crystal, symmetry, system, functional, result, measured
tetragonal Tl₃ZnBr₅, I4/mcm, -, r²SCAN+rVV10, formation energy -0.99 eV per atom, -
trigonal TlB₂F₇, P3₁, -, r²SCAN, net magnetic moment 0.00 μB per atom, -
tetragonal Sr₇V₂O₁₁, I4/mmm, -, r²SCAN+U, calculated band gap 0.00 eV, -
tetragonal Ti₂SiO₅, I4₁/amd, "gap: HSE06, wavelength: 589, thickness: 500", r²SCAN+U with independent particles and HSE06's gap, electronic permittivity by independent particles 3.87, -
trigonal Ca₄ZnO₅, P3m1, -, HSE, calculated least direct gap 3.28 eV; density 3.72 g/cm³; energy above competing phases 66 meV/atom, -
hexagonal LiYSn, P6₃/mmc, -, r²SCAN, bulk modulus 56 GPa, -
tetragonal CoSe, P4/nmm, "double counting: fixed, kelvin: 600", PBEsol+DMFT at 600 K with a fixed double counting, "magnetic ions' share of the states at the poorer edge of the gap by DMFT, taken as 0 if there is no gap or a wide band sets it 0.0 %; mean lasting moment of the Co atoms by DMFT 0.5 μB", -
Hf7O8N4, P1, -, GGA-PBE, volume 12.2 Å³ per atom, -
GeO2, Cmcm, -, HSE, calculated least direct gap 3.27 eV; density 5.64 g/cm³; energy above competing phases 187 meV/atom, "GeO2 (amorphous): density 3.629 g/cm³; GeO2 (rutile, P42/mnm): band gap 4.6 eV (single crystal, spectroscopic ellipsometry)"
triclinic Ca₂Fe₇O₁₁, P1̄, -, r²SCAN+U, net magnetic moment 0.00 μB per atom, -
SrCoOSe, R3m, -, r²SCAN+rVV10, formation energy -1.75 eV per atom, -
triclinic Fe₃O₂(SO₄)₂, P1̄, -, r²SCAN+U, volume 11.6 Å³ per atom, -